Calculated properties

- VTiTlO6 (P4_2nm): DFT-r2SCAN effective mass of electrons 1.50 mₑ
- NiCoAs2 (P-3m1): DFT-r2SCAN mean Bader atomic volume of cobalt 10.6 Å3, mean Bader atomic volume of nickel 10.9 Å3, mean Bader atomic volume of arsenic 16.8 Å3
- Tl3AmS3 (P21/m): r²SCAN+rVV10 thallium 6s density of states at the Fermi energy per eV per thallium atom 0.006, thallium 6p density of states at the Fermi energy per eV per thallium atom 0.029, americium 6d density of states at the Fermi energy per eV per americium atom 0.039, americium 5f density of states at the Fermi energy per eV per americium atom 1.97, sulfur 3p density of states at the Fermi energy per eV per sulfur atom 0.19
- Pt3CrV (C2/c): DFT-r2SCAN net magnetic moment μ 0.00 Bohr magnetons per atom
- K3GdBr3Cl3 (R3): r²SCAN+rVV10 mean atomic volume 34.5 Å^3/atom
- RbSbH2Cl8 (P-1): r²SCAN+rVV10 mean atomic volume 26.7 Å^3/atom
- PuBa4O5 (I4): DFT-r2SCAN density of states at the Fermi level with spin-orbit coupling 0.29 per eV per atom
- CuScOSe (P4/nmm): DFT-r2SCAN number of electrons in occupied 3d states per Cu atom 9.8, copper 3d band centre (filled states only, valence band top at zero) -2.24 eV, number of electrons in occupied 3d states per Sc atom 1.3, scandium 3d band centre (filled states only, valence band top at zero) -4.72 eV, number of electrons in occupied 2p states per O atom 4.9, oxygen 2p band centre (filled states only, valence band top at zero) -4.87 eV
- PdLa2Si3 (Fmmm): DFT-r2SCAN ε2^inter(3 eV) 14, ε2^inter(5 eV) 9.1
- VFr2Cl5F (I4mm): r²SCAN+U+rVV10 in-plane (ab) hole effective mass 12 mₑ, hole effective mass along the c axis 5.8 mₑ
- LaF3 (P6_3/mmc): DFT-r2SCAN Vzz(La) -2.35 ×10²¹ V/m², EFG asymmetry (La) 0.00, modulus of the lanthanum nuclear quadrupole coupling e²Qq/h 11.7 MHz, highest nuclear quadrupole resonance frequency of lanthanum 2.51 MHz; vs experimental value: LaF3 (P-3c1): field gradient asymmetry 0.82 (for La, by nuclear magnetic resonance, on a powder), quadrupole coupling 15.9 MHz (for La, for ¹³⁹La, by nuclear magnetic resonance, on a powder)
- MnBaF5 (P2_12_12_1): r²SCAN+U effective mass of electrons along the crystallographic c axis 32 mₑ, electron effective mass me* along the b direction 38 mₑ
- Sr2GeO4 (Ama2): r²SCAN shifted to the HSE06 gap n (E ∥ a, λ = 589 nm) 1.77, refractive index at 589 nm for light polarized along b 1.77, index of refraction along c at a wavelength of 589 nm 1.80
- PdLaCa (P2_1/c): DFT-r2SCAN modulus of the lanthanum nuclear quadrupole coupling e²Qq/h 34.5 MHz, highest nuclear quadrupole resonance frequency of lanthanum 7.15 MHz, Vzz(Pd) -8.81 ×10²¹ V/m², EFG asymmetry (Pd) 0.97, modulus of the palladium nuclear quadrupole coupling e²Qq/h 141 MHz, highest nuclear quadrupole resonance frequency of palladium 37.4 MHz
- La3ScTe4 (Cmmm): r²SCAN+rVV10 number of electrons in occupied 5d states per La atom 2.3, number of electrons in occupied 4f states per La atom 0.2, normalized first moment of the occupied La 4f projected density of states about EF -1.96 eV, number of electrons in occupied 3d states per Sc atom 1.9, normalized first moment of the occupied Sc 3d projected density of states about EF -2.46 eV, number of electrons in occupied 5s states per Te atom 1.6
- Co2KCs3Br8 (P-3m1): r²SCAN+U+rVV10 E above hull 44 meV per atom, density 3.75 g/cm³
- FeMn2 (P-62m): DFT-r2SCAN σ_abs/V for a small spherical nanoparticle in water at λ = 400–700 nm 16 μm²/μm³, σ_abs/V for a small spherical nanoparticle in water at λ = 700–1350 nm 4.3 μm²/μm³
- Hg3BeTe4 (P-43m): r²SCAN shifted to the HSE06 gap+SOC long-wavelength limit of the optical refractive index n∞ 3.29, ε∞ 10.8, n(589 nm) 4.04, direct-transition absorption onset at α = 1 × 10⁴ cm⁻¹ 0.76 eV, calculated E_onset − Eg 0.08 eV, direct-transition absorption onset at α = 10 × 10⁴ cm⁻¹ 1.93 eV
- NiAs-type CrTe (P6_3/mmc): DFT-r2SCAN free-carrier plasma energy without interband screening 3.10 eV, minimum principal-axis bare plasma energy ħω_p,min 2.62 eV, energy of the lowest plasmon mode 18.28 eV, solar absorptance of an opaque sample 56 %, visible transmittance T_vis at a film thickness of 10 nm 67 %, width of the energy range where the principal components of Re ε differ in sign 0.00 eV
- Bi2Ni2HfMg (I-42d): DFT-r2SCAN in-plane (ab) hole effective mass 0.32 mₑ, hole effective mass along the c axis 0.13 mₑ
- Ca2Rh3Ga (R-3m): DFT-r2SCAN real relative permittivity (n² − k²) at 633 nm -6.1, imaginary part of the dielectric function at 633 nm 23
- AgRhLa2 (R-3m): DFT-r2SCAN enthalpy of formation -0.50 eV/atom
- AlNbO4 (Pnc2): DFT-r2SCAN elastic constant C44 69.2 GPa, elastic constant C55 57.6 GPa, elastic constant C66 111 GPa
- rock salt LiBr: r²SCAN shifted to the HSE06 gap long-wavelength limit of the optical refractive index n∞ 1.82, ε∞ 3.32, n(589 nm) 1.85, Abbe no. 38, direct-transition absorption onset at α = 1 × 10⁴ cm⁻¹ 6.22 eV, calculated E_onset − Eg 0.01 eV; vs experimental value: refractive index 1.784 (at 589 nm, 298 K), electronic permittivity 3.16 (square of refractive index)
- Zr5Fe4Pd (P4/mmm): DFT-r2SCAN Vzz(Pd) -6.01 ×10²¹ V/m², EFG asymmetry (Pd) 0.00, modulus of the palladium nuclear quadrupole coupling e²Qq/h 95.9 MHz, highest nuclear quadrupole resonance frequency of palladium 28.8 MHz
- CrBiCl6 (C2): DFT-HSE06 calculated minimum vertical gap between the valence and conduction bands 3.53 eV, calculated band gap with SOC 3.40 eV
- Ni2SbTe (Pbcm): DFT-r2SCAN plasma frequency ωp 4.28 eV, r.m.s. Fermi speed 4.96 ×10⁵ m/s, λ × ρ0 14.4 ×10⁻¹⁶ Ω m², ħω_p,min 4.05 eV, plasma frequency along the direction where it is highest 4.55 eV, electrical resistivity times electron mean free path (ρ·λ) for transport along the best axis 12.9 ×10⁻¹⁶ Ω m²
- GaCuRhMg (Pmmm): DFT-r2SCAN rhodium 4d density of states at the Fermi energy per eV per rhodium atom 0.82, copper 3d density of states at the Fermi energy per eV per copper atom 0.097, gallium 4s density of states at the Fermi energy per eV per gallium atom 0.063, gallium 4p density of states at the Fermi energy per eV per gallium atom 0.43
- C2I2F4 (P2_1/c): r²SCAN+rVV10 m* of holes at 16° from the normal to (100) 1.8 mₑ, hole effective mass along the b axis 4.2 mₑ, effective hole mass along a direction tilted 16° from the c axis 14 mₑ
- GeO (P2_12_12_1): DFT-r2SCAN E above hull 190 meV per atom, cohesive energy 4.53 eV/atom, density 4.77 g/cm³
- Cu3K4F10 (I4/mmm): DFT-r2SCAN magnetization 0.15 T, spin polarization P at the Fermi energy -100 %
- Rh5CsTe8 (C2/m): r²SCAN+rVV10 mean atomic volume 25.8 Å^3/atom